When AlAsBiIn (P-4m2) is calculated with DFT-PBEsol, the elastic stiffness constant C44 is 26.77 GPa, the Hill-averaged Poisson ratio is 0.305, the longitudinal sound speed in the polycrystalline material is 3.637 km/s, the polycrystalline shear wave velocity is 1.928 km/s and the θ_D^el is 206.8 K.
We ran PET-MAD-S 1.6 (machine-learned potential) on Pd4Ti (I4/m) and found that its elastic stiffness constant C44 is 84.62 GPa, its Hill-averaged Poisson ratio is 0.341, its longitudinal sound speed in the polycrystalline material is 4.750 km/s, its polycrystalline shear wave velocity is 2.336 km/s and its θ_D^el is 316.7 K.
When Nb4WC2N3 (P-6m2) is calculated with MACE-MPA-0 (machine-learned potential), the elastic stiffness constant C44 is 113.3 GPa, the Hill-averaged Poisson ratio is 0.324, the longitudinal sound speed in the polycrystalline material is 7.976 km/s, the polycrystalline shear wave velocity is 4.072 km/s and the θ_D^el is 611.9 K.
We ran rev-vdW-DF2 on BaPbI (R-3m) and found that its elastic stiffness constant C44 is 8.96 GPa and its Hill-averaged Poisson ratio is 0.303.
We ran PET-OMAD-S (machine-learned potential) on CaMg2Sb2 (P-3m1) and found that its elastic stiffness constant C44 is 28.77 GPa, its Hill-averaged Poisson ratio is 0.227, its longitudinal sound speed in the polycrystalline material is 4.345 km/s, its polycrystalline shear wave velocity is 2.582 km/s and its θ_D^el is 281.3 K. When it is measured, the longitudinal speed of sound is 4.33 km/s (polycrystal) and the transverse speed of sound is 2.716 km/s (polycrystal).
We ran PET-MAD-S 1.6+D3(BJ) (machine-learned potential) on BaFMgN (P4/nmm) and found that its elastic stiffness constant C44 is 16.54 GPa and its Hill-averaged Poisson ratio is 0.285.
We ran DFT (LDA) on As4In2MgSn (I-42m) and found that its elastic stiffness constant C44 is 33.49 GPa, its Hill-averaged Poisson ratio is 0.308, its longitudinal sound speed in the polycrystalline material is 4.199 km/s, its polycrystalline shear wave velocity is 2.212 km/s and its θ_D^el is 243.9 K.
We ran DFT-PBEsol on Hg6MgS2Se5 (R3m) and found that its elastic stiffness constant C44 is 12.35 GPa, its Hill-averaged Poisson ratio is 0.374, its longitudinal sound speed in the polycrystalline material is 3.141 km/s, its polycrystalline shear wave velocity is 1.408 km/s and its θ_D^el is 156.8 K.